trigonal FeMn<sub>2</sub>Pt<sub>9</sub> (space group P-3m1, trigonal) | PBEsol | E<sub>f</sub> -0.3 eV per atom
tetragonal AgGa<sub>2</sub>Pd (space group P4/mmm, tetragonal) | PBEsol | density of states within about 0.2 eV of the Fermi energy 0.295 states/eV per atom
rhombohedral Cd<sub>6</sub>S<sub>5</sub>Te (space group R3, rhombohedral) | EV93 | direction-averaged hole mass m<sub>h</sub> (harmonic mean) 0.443 m_0
monoclinic BWO (space group C2/m, monoclinic), -4.5% uniaxial strain along [010], other dimensions held | r2SCAN | average nearest-neighbor distance 2.030 angstrom | shortest W–X distance (X in the first shell) 1.768 angstrom | longest W–neighbour distance in the first coordination sphere 2.267 angstrom
monoclinic CmS<sub>2</sub> (space group P2<sub>1</sub>/m, monoclinic), -0.8% uniaxial strain along [001] | PBEsol+D4 | volume per atom 19 Å³ per atom
monoclinic scandium(III) oxide (space group C2/m, monoclinic), +1.2% shear strain between [001] and [010] | SOGGA11 (remark: doubtful) | m<sub>e</sub>* 3.02 m_0
trigonal Pd<sub>2</sub>Zn<sub>3</sub> (space group P-3m1, trigonal) | LDA (VWN) | density of states within about 0.2 eV of the Fermi energy 0.369 states/eV per atom
trigonal NbS<sub>3</sub>Se<sub>5</sub>W<sub>3</sub> (space group P3m1, trigonal), at 1 GPa | GFN1-xTB (tight binding) | volume per atom 17 Å³ per atom
tetragonal AgCuGaInSe<sub>4</sub> (space group I-4, tetragonal), +1% biaxial strain in the (100) plane | r2SCAN | volume per atom 25 Å³ per atom
trigonal B<sub>4</sub>Ga<sub>2</sub>N<sub>5</sub>P (space group P3m1, trigonal) | LDA | calculated band gap 0.0 eV
Cd4Cu2S5O (space group C2/m) | SOGGA | density of states within about 0.4 eV of the Fermi energy 0.251 states/eV per atom
monoclinic In<sub>4</sub>NP<sub>2</sub>Sb (space group Pm, monoclinic) | PET-MAD-S 1.6 (machine-learned potential) | Hill-averaged shear modulus G<sub>H</sub> 27.51 GPa | Young's modulus E in the Hill approximation 72.51 GPa | Poisson's ratio (Voigt–Reuss–Hill average) 0.318 | calculated Vickers hardness (empirical relation) 4.155 GPa | aggregate compressional wave velocity V<sub>P</sub> 4.330 km s⁻¹ | aggregate shear-wave velocity V<sub>S</sub> 2.238 km s⁻¹
rock-salt mercury oxide (space group Fm-3m, cubic), started as I4/mmm | r2SCAN | volume per atom 14 Å³ per atom [lab value: HgO (Imm2): volume 16.13 Å³/atom (diffraction)]
cubic AuMgSb (space group F-43m, cubic), +1% biaxial strain in the (001) plane | HSEsol | density of states within about 0.2 eV of the Fermi energy 0.098 states/eV per atom | energy relative to the unstrained structure 1.249 meV atom⁻¹ | mean biaxial stress (tension positive) 0.929 GPa
trigonal Ba<sub>2</sub>CaO<sub>3</sub> (space group P-3m1, trigonal) | r2SCAN | calculated band gap 2.7 eV
monoclinic Co<sub>2</sub>Cu<sub>13</sub> (space group C2/m, monoclinic) | HSE06 (remark: doubtful: it includes the strain energy of another functional's geometry) | E<sub>f</sub> 0.0 eV per atom